Simulation summary

Crystal; Space group; System; Functional; K0 [GPa]; experimental value
tetragonal NiF4; I4_1md, no. 109; -; r²SCAN+U; 59; -
cubic PtAs2; Pa-3, no. 205; -; DFT-r2SCAN; 153; bulk modulus = 220 GPa (high-pressure equation of state)
rhombohedral V2CN; R-3m, no. 166; -; DFT-r2SCAN; 289; -
monoclinic NbSmO4; P2_1/c, no. 14; -; DFT-r2SCAN; 143; -
OsSi2; C2/m; -; DFT-r2SCAN; 219; -
MnHfN2; I41/amd; -; DFT-r2SCAN; 196; -
SrTa2Cl12; I4122; no spin; r²SCAN+rVV10; 13; -
orthorhombic HfPbO4; Pca2_1, no. 29; -; DFT-r2SCAN; 158; -
tetragonal Hf2ScLiN4; I-4m2, no. 119; -; DFT-r2SCAN; 216; -
Ca3PN; Pm-3m; -; DFT-r2SCAN; 69; -
cubic Tc3UC; Pm-3m, no. 221; -; DFT-r2SCAN; 253; -
tetragonal Cu4NaP2; P4_2/mnm, no. 136; -; DFT-r2SCAN; 109; -